Crystal & Space group & System & observed & Functional & Remark & Result \\
\hline
SnSiO4 & P21 & - & - & revPBE+D3 & - & calculated band-gap energy 2.60 eV \\
CdHgSeTe & R3m & +2% biaxial strain in the (0001) plane & - & PET-MAD-S 1.6 (machine-learned potential) & without LO-TO splitting & highest-frequency Γ mode without LO–TO splitting 155 cm^-1 \\
WMoS4 & P-6m2 & +2% biaxial strain in the (0001) plane & - & GFN1-xTB (tight binding) & doubtful: it relaxed to a cell whose proportions differ from the given one's by over 8% & frequency of the lowest Γ-point optical mode (negative values denote imaginary frequencies) 21.86 cm^-1 \\
tetragonal CuSnO$_2$ & P4mm, No. 99 & - & - & r²SCAN+D3(BJ) & doubtful: it relaxed to a cell whose proportions differ from the given one's by over 8% & volume 15.9 Å³ per atom \\
monoclinic WMoS$_2$Se$_2$ & Pm, No. 6 & (001) biaxial strain, ε = -1.5% & - & LDA & doubtful & electron band mass 0.49 m0 \\
rutile titanium(IV) oxide & P4$_2$/mnm, No. 136 & (001) biaxial strain, ε = +1.5% & unstrained TiO2 (rutile, P42/mnm): smallest direct gap = 3.2 eV & PBE & - & calculated smallest valence-to-conduction band gap at the same k-point 1.924 eV \\
2H-CuAlO2 & P63/mmc & - & - & PBEsol & - & frequency of the lowest Γ-point optical mode (negative values denote imaginary frequencies) 74.51 cm^-1 \\
cubic InPtAgGa & F-43m, No. 216 & - & - & PBEsol & doubtful & DOS near E$_F$ (about ±0.2 eV) 0.280 states/eV per atom \\
MnCo & P-6m2 & - & - & PBEsol & - & DOS near E$_F$ (about ±0.2 eV) 1.283 states/eV per atom; mean Fermi velocity ⟨v$_F$⟩ 3.202 10⁵ m/s \\
InGaAlP3 & Cm & -1.6% biaxial strain in the (100) plane & - & MACE-MPA-0 (machine-learned potential) & - & E$_{strained}$ − E$_{unstrained}$ 5.741 meV atom⁻¹; avg. in-plane stress (+ = tension) -2.539 GPa \\
wurtzite zinc(II) sulfide & - & - & C44 = 28.6 GPa & SevenNet-0 (machine-learned potential) & - & elastic tensor component C$_{44}$ 26.81 GPa \\
orthorhombic Na$_2$In$_2$O$_3$Se & Imm2, No. 44 & lattice fixed to that of Na$_2$Bi$_2$O$_3$Se & - & mBJ & - & calculated band-gap energy 1.28 eV \\
orthorhombic Pb$_3$HfTi$_2$O$_9$ & Cmmm, No. 65 & - & - & HSEsol & - & calculated smallest valence-to-conduction band gap at the same k-point 3.274 eV \\
orthorhombic indium(II) selenide & Pnnm, No. 58 & - & - & AM05 & doubtful: it relaxed to a cell whose proportions differ from the given one's by over 8% & volume 26.5 Å³ per atom \\
Sr3AuVO6 & R-3c & - & - & PBE+U & - & enthalpy of formation -2.50 eV atom⁻¹ \\
orthorhombic scandium orthoniobate & Cmmm, No. 65 & [001], [100] shear strain component = +4.5% & - & r2SCAN & - & m$_h$* (harmonic average over directions) 2.175 m0 \\
hexagonal zinc telluride & P6$_3$/mmc, No. 194 & - & ZnTe (zincblende (B3), F-43m): formation enthalpy = -120 kJ/mol (298 K) & PET-MAD-S 1.6 (machine-learned potential) & - & enthalpy of formation -0.36 eV atom⁻¹ \\
perovskite lutetium chromite & - & at p = 9 GPa & - & PET-OMat-S+D3(BJ) (machine-learned potential) & not the ground state; without LO-TO splitting & highest-frequency Γ mode without LO–TO splitting 714 cm^-1 \\
Cr$_2$F$_3$Cl$_3$ & - & 2D form, uniaxial strain of +2.4% in the sheet plane, transverse to the shortest primitive vector & - & PBEsol & - & largest atomic spin magnetic moment 2.719 Bohr magnetons; E$_{strained}$ − E$_{unstrained}$ 2.432 meV atom⁻¹; uniaxial membrane stress (negative in compression) 1.123 N/m \\
rhombohedral ZrTaC$_2$ & R-3m, No. 166 & [0001], [1-100] shear strain component = +2.4% & - & PBE & - & DOS near E$_F$ (about ±0.2 eV) 0.292 states/eV per atom; mean Fermi velocity ⟨v$_F$⟩ 7.118 10⁵ m/s; E$_{strained}$ − E$_{unstrained}$ 4.972 meV atom⁻¹; shearing stress (τ) 5.449 GPa \\
3R-tantalum disulphide & R3m, No. 160 & initialized in form 1 of R3m & TaS2 (phase not stated): formation enthalpy = -354 kJ/mol, or -1.223 eV/atom (298.15 K) & optB88-vdW & doubtful: it includes the strain energy of another functional's geometry & enthalpy of formation -1.28 eV atom⁻¹ \\
C & Fd-3m & -1% biaxial strain in the (001) plane & unstrained C (diamond, Fd-3m): highest zone-centre phonon = 1332 cm⁻¹ (single crystal, T2g, Raman) & PBE+D4 & without LO-TO splitting & highest-frequency Γ mode without LO–TO splitting 1331 cm^-1 \\
cubic trimagnesium diarsenide & Pn-3m, No. 224 & (001) biaxial strain, ε = +0.8% & unstrained Mg3As2 (phase not stated): density = 3.148 g/cm³ (298 K, cubic) & r2SCAN & - & mass per unit volume 3.125 g/cc; average nearest-neighbor distance 2.679 Å; minimum first-shell distance around As 2.679 Å; longest As bond length in the first coordination shell 2.679 Å; out-of-plane strain normal to (001) -0.480 % \\
rhombohedral Cd$_5$S$_4$Se & R3m, No. 160 & - & - & PBEsol & - & mass per unit volume 5.005 g/cc; average nearest-neighbor distance 2.538 Å; a 4.165 Å; lattice constant c 50.97 Å; average distance from the Cd site to its 4 nearest neighbors 2.551 Å \\
Nb$_2$CAs MAX phase & - & - & - & SCAN & - & DOS near E$_F$ (about ±0.2 eV) 0.329 states/eV per atom \\
Hf3W3Al2C4 & P3m1 & - & - & vdW-DF-cx & - & enthalpy of formation -0.53 eV atom⁻¹ \\
rhombohedral AlBNAs & R3m, No. 160 & (10-10) biaxial strain, ε = -2.25% & - & LDA & - & frequency of the lowest Γ-point optical mode (negative values denote imaginary frequencies) 147.6 cm^-1 \\
monoclinic LaYNb$_2$O$_8$ & C2, No. 5 & - & - & PBEsol & - & m$_h$* (harmonic average over directions) 1.797 m0 \\
Ti2HfCN2 & P3m1 & -4.5% biaxial strain in the (11-20) plane & - & PBEsol & - & out-of-plane strain normal to (11-20) 2.967 % \\
tetragonal Cd$_2$SSe & P-4m2, No. 115 & - & - & PET-MAD-S 1.6 (machine-learned potential) & without LO-TO splitting & highest-frequency Γ mode without LO–TO splitting 250 cm^-1 \\
wurtzite lithium iodide & - & (0001) biaxial strain, ε = +1.2% & unstrained LiI (Fm-3m): electronic permittivity = 3.8; unstrained LiI (NaCl type, Fm-3m): refractive index = 1.955 (at 589 nm, 291 K) & PBE & - & frequency of the lowest Γ-point optical mode (negative values denote imaginary frequencies) 33.68 cm^-1; relative permittivity ε$_r$ (electronic contribution, averaged over directions) 3.136; direction-averaged n(0) 1.771; n$_e$ − n$_o$ 0.014 \\
orthorhombic Ga$_4$S$_3$Te$_3$ & Immm, No. 71 & at p = 2 GPa & - & LDA & - & a 3.690 Å; cell parameter along the b axis 5.551 Å; lattice constant c 19.98 Å; mass per unit volume 6.150 g/cc; average nearest-neighbor distance 2.583 Å \\